Calculated properties

Within DFT-PBEsol, rhombohedral aluminum fluoride is found to have a D$_{calc}$ of 3.104 g cm⁻³, an average nearest-neighbor distance ⟨d$_{NN}$⟩ of 1.810 Å, a lattice parameter along the a axis of 4.986 Å, a cell parameter along the c axis of 12.52 Å and a mean distance between the aluminum site and the 6 closest atoms of 1.810 Å. Measurements on it find a density of 3.1 g/cm³ (trigonal) and a = 4.925, c = 12.448 Å (diffraction).
tetragonal SrCuSF [P4/nmm] (-3.6% uniaxial strain along [001], other dimensions held) was studied in DFT-r2SCAN, where its photon energy at which the absorption coefficient reaches 10 μm⁻¹ equals 3.231 eV, its reflectivity R(λ = 589 nm) equals 18.24 %, its n(589 nm) equals 2.491, its extinction coefficient at 589 nm equals 0.001, its n(193 nm) equals 1.959 and its extinction coefficient at 193 nm equals 0.947.
monoclinic Ba$_4$Sn$_3$Ge$_9$ [Cm] was studied in DFT-r2SCAN, where its shortest Ba nearest-neighbour distance equals 3.389 Å and its longest Ba–neighbour distance in the first coordination sphere equals 4.314 Å.
cubic VWMnGe [F$\bar{4}$3m] was studied in DFT-r2SCAN (remark: not the ground state; doubtful), where its average volume per atom equals 13.3 Å³/atom.
Within DFT-PBEsol, rhombohedral TiNb$_3$W$_3$Al [R3] (+1.5% uniaxial strain along [11-20]) is found to have an average volume per atom of 16.4 Å³/atom.
hexagonal FePdS$_2$ [P$\bar{6}$m2] (on the lattice of VPdS2) was studied in DFT-PBEsol, where its magnetic moment per atom equals 0.43 μB/atom.
Within RPA@r2SCAN, monoclinic HfZrSe$_4$ [P2/m] is found to have a formation energy of -1.49 eV atom⁻¹.
Within DFT (LDA), tetragonal Fe$_3$Ni$_2$ [P4/mmm] (+1.6% uniaxial strain along [100]) is found to have a magnetic moment per atom of 1.74 μB/atom. In the lab, unstrained Fe0.6Ni0.4 (alloy, Fm-3m) shows a saturation moment per atom of 1.82 μB.
tetragonal SbSO [I4/mmm] was studied in DFT-r2SCAN, where its average volume per atom equals 17.4 Å³/atom.
orthorhombic Cs$_4$Ca$_2$Cl$_4$IBr$_3$ [Amm2] (+0.5% uniaxial strain along [010]) was studied in RS-DDH, where its calculated direct gap E$_g$,dir equals 6.860 eV.
monoclinic MgGa$_2$HfN$_4$ [P2/m] was studied in LAK, where its conduction-band effective mass equals 0.48 m0.
Within DFT-PBEsol, tetragonal zirconium monosulfide (ZrS) [P4/nmm] (+3% biaxial strain in the (110) plane, other dimensions held) is found to have a DOS near E$_F$ (about ±0.2 eV) of 0.706 states/eV per atom, an average v$_F$ of 4.724 10⁵ m/s, an energy difference ΔE with respect to the unstrained lattice of 29.97 meV atom⁻¹ and an average in-plane normal stress (+ tensile, − compressive) of 8.313 GPa.